- In2ZrBr3Cl3 (space group R3): r²SCAN+rVV10 with independent particles and HSE06's gap high-frequency dielectric constant ε_∞ in the independent-particle approximation 4.69, V-number 11.4, difference in optical absorption threshold between polarizations 0.04 eV, maximum theoretical power conversion efficiency (PCE) of a solar absorber layer 500 nm thick 2.0 %, α at λ = 589 nm 0.00 per μm
- Cu2ZrCl6 (space group Cm): r²SCAN+rVV10 with independent particles and HSE06's gap high-frequency dielectric constant ε_∞ in the independent-particle approximation 4.11, V-number 13.9, difference in optical absorption threshold between polarizations 0.05 eV, α at λ = 589 nm 0.00 per μm
- Cs2NaGaP2 (space group Ibam), gap: HSE06, wavelength: 589, thickness: 500: r²SCAN with independent particles and HSE06's gap high-frequency dielectric constant ε_∞ in the independent-particle approximation 6.43
- gallium(II) sulfide (space group C2/m), gap: HSE06, wavelength: 589, thickness: 500: r²SCAN+rVV10 with independent particles and HSE06's gap high-frequency dielectric constant ε_∞ in the independent-particle approximation 5.97 [expt.: GaS (hexagonal, P63/mmc): electronic permittivity 6.7 (in the basal plane)]
- SiSe2 (space group I-42d), gap: HSE06, wavelength: 589, thickness: 500: r²SCAN+rVV10 with independent particles and HSE06's gap high-frequency dielectric constant ε_∞ in the independent-particle approximation 6.24
- Na3AlP2 (space group Ibam): r²SCAN+rVV10 with independent particles and r²SCAN+rVV10's gap high-frequency dielectric constant ε_∞ in the independent-particle approximation 6.44, difference in optical absorption threshold between polarizations 0.18 eV
- RbCd4As3 (space group P4/mmm): r²SCAN+rVV10 with independent particles and r²SCAN+rVV10's gap high-frequency dielectric constant ε_∞ in the independent-particle approximation 13.13, difference in optical absorption threshold between polarizations 0.23 eV
- Na4ZnPCl3 (space group P63/mmc): r²SCAN+rVV10 with independent particles and HSE06's gap high-frequency dielectric constant ε_∞ in the independent-particle approximation 3.93, difference in optical absorption threshold between polarizations 2.55 eV, maximum theoretical power conversion efficiency (PCE) of a solar absorber layer 500 nm thick 11.5 %, α at λ = 589 nm 0.00 per μm
- Ba7Be2O6Te3 (space group R-3m): r²SCAN with independent particles and HSE06's gap high-frequency dielectric constant ε_∞ in the independent-particle approximation 4.24, V-number 12.9, difference in optical absorption threshold between polarizations 0.01 eV, α at λ = 589 nm 0.00 per μm
- NaIBr2 (space group R-3m): an independent-particle absorption spectrum (r²SCAN+rVV10, shifted to HSE06's gap) high-frequency dielectric constant ε_∞ in the independent-particle approximation 4.04, difference in optical absorption threshold between polarizations 0.40 eV, calculated absorption onset offset E_onset − E_g 0.65 eV
- fluorite cadmium(II) fluoride (space group Fm-3m): r²SCAN+rVV10 with independent particles and HSE06's gap high-frequency dielectric constant ε_∞ in the independent-particle approximation 2.53, V-number 68.0, difference in optical absorption threshold between polarizations 0.00 eV, maximum theoretical power conversion efficiency (PCE) of a solar absorber layer 500 nm thick 0.0 %, α at λ = 589 nm 0.00 per μm [expt.: electronic permittivity 2.4]
- YInSe2 (space group R-3m): r²SCAN with independent particles and rev-vdW-DF2's gap high-frequency dielectric constant ε_∞ in the independent-particle approximation 9.50, difference in optical absorption threshold between polarizations 0.10 eV